Computed values

[DFT-PBEsol] cubic TiTcPtAl (F-43m): Poisson's ratio (Hill average) = 0.275
[DFT-r2SCAN] cubic In3Se4 (P-43m): Poisson's ratio (Hill average) = 0.449
[DFT-PBEsol] orthorhombic ordered SrTe2.5Se0.5 (Cmm2): Poisson's ratio (Hill average) = 0.255, longitudinal speed of sound in a polycrystal = 3.191 km/s, transverse speed of sound in a polycrystal = 1.830 km/s, elastic Debye temperature = 193.6 K
[DFT-r2SCAN] cubic ScZr3O (Pm-3m): Poisson's ratio (Hill average) = 0.276, longitudinal speed of sound in a polycrystal = 5.885 km/s, transverse speed of sound in a polycrystal = 3.275 km/s, elastic Debye temperature = 407.8 K
[DFT-PBEsol] Cr3Fe2Ir4 (Immm) (remark: not the ground state; doubtful): Poisson's ratio (Hill average) = 0.221, longitudinal speed of sound in a polycrystal = 5.198 km/s, transverse speed of sound in a polycrystal = 3.109 km/s, elastic Debye temperature = 440.8 K
[DFT-r2SCAN] orthorhombic Rh6NiPt (Cmmm): Poisson's ratio (Hill average) = 0.277, longitudinal speed of sound in a polycrystal = 5.836 km/s, transverse speed of sound in a polycrystal = 3.242 km/s, elastic Debye temperature = 450.0 K
[DFT-r2SCAN] cubic Ti6CSb2 (Fm-3m): Poisson's ratio (Hill average) = 0.409
[DFT-PBEsol] cubic Cs3CoH6 (Fm-3m): Poisson's ratio (Hill average) = 0.260, longitudinal speed of sound in a polycrystal = 3.023 km/s, transverse speed of sound in a polycrystal = 1.722 km/s, elastic Debye temperature = 222.3 K
[DFT-PBEsol] cubic Pd3In (Pm-3m): Poisson's ratio (Hill average) = 0.376, longitudinal speed of sound in a polycrystal = 4.524 km/s, transverse speed of sound in a polycrystal = 2.020 km/s, elastic Debye temperature = 271.2 K
[DFT-HSE06] Ti3AlC (Pm-3m): Poisson's ratio (Hill average) = 0.219, longitudinal speed of sound in a polycrystal = 8.797 km/s, transverse speed of sound in a polycrystal = 5.277 km/s, elastic Debye temperature = 716.9 K [observed: Poisson's ratio = 0.25 (powder)]
[EAM (force field)] cubic ZrAuNi4 (F-43m): Poisson's ratio (Hill average) = 0.344, longitudinal speed of sound in a polycrystal = 4.743 km/s, transverse speed of sound in a polycrystal = 2.313 km/s, elastic Debye temperature = 326.4 K
[DFT-PBEsol] cubic Fr2NbBr6 (Fm-3m): Poisson's ratio (Hill average) = 0.276, longitudinal speed of sound in a polycrystal = 1.886 km/s, transverse speed of sound in a polycrystal = 1.050 km/s, elastic Debye temperature = 106.8 K
[DFT-r2SCAN] A15 Ta3Si (Pm-3n): Poisson's ratio (Hill average) = 0.322, longitudinal speed of sound in a polycrystal = 4.729 km/s, transverse speed of sound in a polycrystal = 2.425 km/s, elastic Debye temperature = 317.3 K
[DFT-HSE06] Hf3Pb (Pm-3m): Poisson's ratio (Hill average) = 0.277, longitudinal speed of sound in a polycrystal = 3.667 km/s, transverse speed of sound in a polycrystal = 2.036 km/s, elastic Debye temperature = 239.7 K
[DFT-PBEsol] Mn2Fe2PdNi5 (Pmmm): Poisson's ratio (Hill average) = 0.291, longitudinal speed of sound in a polycrystal = 5.350 km/s, transverse speed of sound in a polycrystal = 2.905 km/s, elastic Debye temperature = 428.9 K
[PET-OMat-S (machine-learned potential)] PuGa2 (Fd-3m): Poisson's ratio (Hill average) = 0.272, longitudinal speed of sound in a polycrystal = 3.143 km/s, transverse speed of sound in a polycrystal = 1.759 km/s, elastic Debye temperature = 216.8 K